Comparing methods with experiment: lattice constant a

### A15 Cr3Ru (Pm-3n)
| source | value | notes |
|---|---|---|
| r2SCAN | 4.585 Å | calculated |
| PBEsol | 4.572 Å | calculated |
| measured | 4.683 Å | A15, annealed |

### thiospinel NiRh2S4
| source | value | notes |
|---|---|---|
| r2SCAN | 9.664 Å | calculated |
| PBEsol | 9.58 Å | calculated |
| PBE | 9.724 Å | calculated |
| measured | 9.64 Å | spinel, impure sample |
| measured | 9.71 Å | cubic spinel, ceramic, X-ray diffraction |

### antifluorite K2Se (Fm-3m)
| source | value | notes |
|---|---|---|
| PBE0 | 7.701 Å | calculated |
| r2SCAN | 7.684 Å | calculated |
| HSE06 | 7.697 Å | calculated |
| measured | 7.695 Å | CaF2 type |
| measured | 7.68 Å | fluorite, X-ray diffraction |

### Ba3V2O3S4 (P63)
| source | value | notes |
|---|---|---|
| PBEsol | 10.04 Å | calculated |
| r2SCAN | 10.16 Å | calculated |
| measured | 10.166 Å | 293 K, diffraction |

### rock-salt SnAs (Fm-3m)
| source | value | notes |
|---|---|---|
| PBE | 5.806 Å | calculated |
| PBEsol | 5.716 Å | calculated |
| r2SCAN | 5.751 Å | calculated |
| measured | 5.721 Å | rock salt (NaCl type), powder XRD |
| measured | 5.725 Å | NaCl-type, diffraction |

### Hf3Al2 (P42/mnm)
| source | value | notes |
|---|---|---|
| r2SCAN | 7.54 Å | calculated |
| measured | 7.535 Å | Zr3Al2 type |

### Li3TbBi2 (P-3m1)
| source | value | notes |
|---|---|---|
| PBEsol | 4.625 Å | calculated |
| measured | 4.617 Å | single crystal, 200 K, single-crystal X-ray diffraction |

### LaCu2 (P6/mmm)
| source | value | notes |
|---|---|---|
| HSE06 | 4.367 Å | calculated |
| LDA | 4.212 Å | calculated |
| PBE | 4.343 Å | calculated |
| measured | 4.346 Å | diffraction |
| measured | 4.346 Å | 300 K, powder X-ray diffraction |
| measured | 4.345 Å | diffraction |

### UNI (P4/nmm)
| source | value | notes |
|---|---|---|
| rev-vdW-DF2 | 3.885 Å | calculated |
| rVV10 | 3.947 Å | calculated |
| measured | 3.99 Å | PbFCl type |

### NaCl-type GdP
| source | value | notes |
|---|---|---|
| PBEsol | 5.654 Å | calculated |
| measured | 5.709 Å | - |
| measured | 5.723 Å | NaCl type |
| measured | 5.729 Å | - |
| measured | 5.71 Å | - |

### LaCuSb2 (P4/nmm)
| source | value | notes |
|---|---|---|
| PBEsol | 4.342 Å | calculated |
| PBE | 4.404 Å | calculated |
| r2SCAN | 4.36 Å | calculated |
| measured | 4.367 Å | 295 K, powder XRD with Si standard |

### cubic spinel CuCr2O4
| source | value | notes |
|---|---|---|
| PBEsol | 8.243 Å | calculated |
| PBE | 8.371 Å | calculated |
| r2SCAN | 8.296 Å | calculated |
| measured | 8.35 Å | spinel |